{"formula": "Sn3Zn2Te5", "sg": "R-3m, rhombohedral", "xc": "r2SCAN meta-GGA", "average volume per atom [Å3/atom]": 28.5}
{"formula": "Zr2AuAl3", "sg": "R-3m, rhombohedral", "xc": "DFT (PBEsol)", "E_form [eV/atom]": -0.65}
{"formula": "Zr2MnIr2NiAl2", "sg": "Fmm2", "xc": "r2SCAN meta-GGA", "crystallographic density Dx [g cm⁻³]": 10.22, "avg. NN distance rNN [Å]": 2.625, "unit-cell edge length a [Å]": 8.609, "b-axis length [Å]": 8.740, "c-axis length [Å]": 12.69, "average distance from the Ni site to its 14 nearest neighbors [Å]": 2.870}
{"formula": "BeMn3Te4", "sg": "P-4m2, tetragonal", "case": "+1.5% uniaxial strain along [110]", "xc": "r2SCAN meta-GGA", "average Poisson strain [%]": -0.570}
{"formula": "GdSn3", "sg": "P4/mmm, tetragonal", "case": "-1.5% uniaxial strain along [110], other dimensions held", "xc": "PBEsol+U+SOC", "magnetic moment per atom [μB/atom]": 0.00}
{"formula": "tetragonal BaTiO3", "xc": "rev-vdW-DF2", "average volume per atom [Å3/atom]": 13.2, "lab value": "volume 12.81 Å³/atom (298 K, diffraction)"}
{"formula": "ScTlTe2O8", "sg": "P-3m1", "xc": "HSE06 hybrid DFT", "average volume per atom [Å3/atom]": 19.0}
{"formula": "TiMoSeTe3", "sg": "P-6m2, hexagonal", "xc": "rev-vdW-DF2", "average volume per atom [Å3/atom]": 24.7}
{"formula": "CrS", "sg": "P6_3/mmc, hexagonal", "case": "+2.4% biaxial strain in the (0001) plane, other dimensions held", "xc": "MACE-MPA-0 (machine-learned potential)", "remark": "doubtful: it relaxed to a cell whose proportions differ from the given one's by over 8%", "E(ε) − E(0) [meV per atom]": 7.795, "direction-averaged in-plane stress σip (positive for tension) [GPa]": 3.252}
{"formula": "Ti2CrZn", "sg": "P4/mmm, tetragonal", "xc": "RPA@r²SCAN", "E_form [eV/atom]": -0.10}
{"formula": "C22H14", "sg": "P-1", "case": "at 0.5 GPa", "xc": "r²SCAN+D4", "average volume per atom [Å3/atom]": 8.8, "lab value": "C22H14 (P-1) at ambient pressure: volume 9.19 Å³/atom (90 K, diffraction)"}
{"formula": "NaBiW2O8", "sg": "C2/m", "xc": "HSE06 hybrid DFT", "average volume per atom [Å3/atom]": 13.6}
{"formula": "Cu2MnTiS4", "sg": "Fmm2", "case": "on the lattice of Cu2MnZrS4", "xc": "DFT (PBEsol)", "magnetic moment per atom [μB/atom]": 0.00}
{"formula": "Rb2Sc2Bi2S", "sg": "I4/mmm, tetragonal", "xc": "DFT-LDA", "electronic DOS in a window of about ±0.2 eV centered on the Fermi energy [states/eV per atom]": 0.266}
{"formula": "VRe", "sg": "P2_1/m, monoclinic", "case": "+3% shear strain between [010] and [100]", "xc": "WC", "theoretical E_gap [eV]": 0.00}
{"formula": "CdSe", "sg": "Fm-3m, cubic", "case": "+1.5% uniaxial strain along [001]", "xc": "AM05", "average volume per atom [Å3/atom]": 22.6, "lab value": "unstrained CdSe (P63mc): volume 28.05 Å³/atom (diffraction)"}